| Crystal | Space group | Case | experiment | Theory | Remark | Computed E$_{gap}$ [eV] |
|---|---|---|---|---|---|---|
| SiBr$_{2}$Cl | #12 | under 1 GPa | - | HSE06+D3 | - | 5.44 |
| chalcopyrite-type CuPN$_{2}$ | - | -1.2% [001] uniaxial strain | - | DFT-HSE06 | - | 3.26 |
| RbNbO$_{3}$ | #99 | with the lattice vectors of KNbO$_{3}$ | - | sX-LDA | - | 2.74 |
| CsMgAs | #12 | - | - | DFT (LDA) | - | 0.45 |
| In4C2SSe | I-4 | - | - | HSE12s | - | 1.36 |
| TaHfC2 | R3m | - | - | optB86b-vdW | - | 0.00 |
| Sc$_{8}$Se$_{7}$S$_{5}$ | #5 | - | - | DD-RSH-CAM | - | 1.81 |
| TiTaN$_{2}$ | #164 | - | - | LDA+SOC | - | 0.00 |
| MgPbP$_{2}$ | #122 | with the lattice vectors of MgGeP$_{2}$ | - | DFT-r2SCAN | - | 0.99 |
| SrCa2LaNi | P4/mmm | -0.75% biaxial strain in the (100) plane | - | DFT-HSE06 | - | 0.00 |
| LaAuS$_{2}$ | #11 | +1.2% [100] uniaxial strain | - | HSEsol | - | 2.23 |
| ZrSSe | #164 | with the lattice vectors of PtSSe | ZrSSe (P-3m1): band gap = 1.46 eV (single crystal, n-type, approximate) | HSE06+D3(BJ) | doubtful: it relaxed to a cell whose proportions differ from the given one's by over 8% | 0.00 |
| Sn$_{2}$O$_{3}$ | #148 | - | - | DFT-HSE06 | - | 3.21 |
| NaLi$_{2}$LaP$_{2}$ | #164 | - | - | SCAN0 | - | 2.07 |
| AuCuAl$_{2}$Se$_{4}$ | #82 | - | - | DFT-HSE06 | - | 1.77 |
| Mo$_{3}$Al$_{2}$GaSb$_{3}$ | #42 | - | - | DFT (LDA) | - | 0.00 |
| In$_{4}$Bi | #164 | - | - | r2SCAN+SOC | - | 0.00 |
| BaSiO3 | R-3m | -3% uniaxial strain along [1-100] | - | DFT-HSE06 | - | 5.54 |
| Cd4Se3S | P-43m | - | - | evGW0@r2SCAN | - | 1.55 |
| N$_{2}$O | #62 | under 4 GPa | - | evGW0@PBEsol | - | 10.34 |
| TaNbW$_{2}$ | #44 | - | - | PBEsol+DMFT | - | 0.00 |
| Ta$_{4}$WMo | #123 | - | - | vdW-DF3-opt1 | - | 0.00 |
| Ta$_{2}$Nb$_{3}$WC$_{6}$ | #156 | - | - | DFT-HSE06 | - | 0.00 |
| LaIrZn | #187 | +2.4% uniaxial deformation along [1$\bar{1}$00], cell otherwise fixed | - | SOGGA | - | 0.00 |
| MnAl$_{5}$ | #189 | +1.5% (0001) biaxial strain | - | WC | - | 0.00 |
| Pb$_{2}$SeS | #12 | - | PbS0.5Se0.5 (alloy, Fm-3m): band gap = 0.33 eV (300 K) | DFT (LDA) | - | 0.00 |
| KRbTeSe | #156 | - | - | r2SCAN+D3(BJ) | - | 0.70 |
| SrTbZn$_{2}$Ga$_{2}$ | #164 | - | - | HISS | - | 0.00 |
| Li$_{3}$Tl$_{2}$Br$_{5}$ | #12 | +0.5% (001) biaxial strain | - | DFT-r2SCAN | - | 3.58 |
| CuHg2AlS4 | I-42m | on the lattice of CuHg2AlSe4 | - | DFT-HSE06 | - | 1.05 |
| SrMg$_{2}$Bi$_{2}$ | #139 | -1% (001) biaxial strain | - | MN12-SX | - | 0.80 |
| PbTiO$_{3}$ | #11 | - | - | CAM-B3LYP | - | 7.23 |